First-principles data

LiRhIn2 (space group No. 225); PET-MAD-S 1.6 (machine-learned potential); shear modulus (Hill average): 39.16 GPa; Young's modulus (Hill average): 103.3 GPa; elastic constant C11: 116.3 GPa; elastic constant C12: 85.12 GPa; elastic constant C44: 71.28 GPa; Poisson's ratio (Hill average): 0.320
ordered Sn0.25Ge0.75O2 (space group No. 12), +0.5% strain applied along the [001] axis; DFT (LDA); mean electron effective mass: 0.23 m_e
sphalerite-type CdTe, uniaxial [001] strain of +1%, laterally clamped; Stillinger-Weber (force field); energy relative to the unstrained cell: 0.474 meV/atom; uniaxial stress, positive in tension: 0.439 GPa
Pt4SiGe3 (space group Pm), -1% biaxial strain in the (100) plane; DFT-r2SCAN; density of states within about 0.2 eV of the Fermi level: 0.218 states/eV per atom
La7Ni3 (space group No. 186), (10-10) plane strained biaxially by -1%; optB86b-vdW; density of states within about 0.4 eV of the Fermi level: 1.179 states/eV per atom
Hg2ZnCd3SSe5 (space group No. 156); DFT-PBE (remark: doubtful); elastic constant C44: 13.21 GPa; Poisson's ratio (Hill average): 0.367; longitudinal speed of sound in a polycrystal: 3.254 km/s; transverse speed of sound in a polycrystal: 1.492 km/s; elastic Debye temperature: 164.0 K
wurtzite CdSe, (11-20) plane strained biaxially by +0.8%; PBE+D3(BJ) (remark: without LO-TO splitting); highest zone-center phonon frequency: 183 cm-1
CsKTeCl6 (space group F-43m); DFT-PBE; volume: 32.7 Å³/atom
cubic ScB12, (110) plane strained biaxially by -0.75%; DFT-PBEsol (remark: doubtful); density of states within about 0.4 eV of the Fermi level: 0.079 states/eV per atom
Mg4Ga2O7 (space group No. 194), pressurized to 16 GPa; DFT-PBE (remark: doubtful); hole mass (harmonic mean over directions): 2.436 m_e
ordered InP0.5As0.5 (space group No. 156); GFN1-xTB (tight binding); bulk modulus: 61 GPa
AuInSe2 (space group No. 156); optB88-vdW; density of states within about 0.2 eV of the Fermi level: 0.209 states/eV per atom
Pt7Si4 (space group No. 44), pressurized to 2 GPa; optB88-vdW; density of states within about 0.4 eV of the Fermi level: 0.342 states/eV per atom
ZrTaSi2 (space group No. 47), pressurized to 8 GPa; DFT-PBE; calculated band gap: 0.00 eV
ordered W0.5Mo0.5O3 (space group No. 99), pressurized to 9 GPa; DFT-PBEsol (remark: without LO-TO splitting); highest zone-center phonon frequency: 1069 cm-1
ZnSiN2 (space group No. 156), +1% strain applied along the [0001] axis; DFT-PBE; calculated band gap: 0.66 eV
L10 PtFe; LDA (VWN); net magnetic moment: 0.00 μB/atom; vs experimental value: net moment 1.7 μB/atom
HfZrGe2O8 (space group No. 82); DFT-r2SCAN (remark: doubtful); hole mass (harmonic mean over directions): 1.429 m_e
In2SbCl (space group R-3m); PET-OMat-S (machine-learned potential); volume: 31.3 Å³/atom
ScIn2Al2N5 (space group No. 12); DFT-PBEsol (remark: doubtful: it includes the strain energy of another functional's geometry); formation energy: -0.74 eV/atom
CoCl2 (space group No. 12), in the MnCl2 lattice; r2SCAN0; net magnetic moment: 0.00 μB/atom
hexagonal Ni3N; r2SCAN+rVV10; density of states within about 0.2 eV of the Fermi level: 0.555 states/eV per atom
TaMoO4 (space group No. 6); rev-vdW-DF2; volume: 12.0 Å³/atom
MnFe2CoGe2 (space group No. 156); vdW-DF-cx; density of states within about 0.2 eV of the Fermi level: 0.621 states/eV per atom; spin polarisation near the Fermi level: 72.97 %; largest spin moment on one atom: 2.772 μB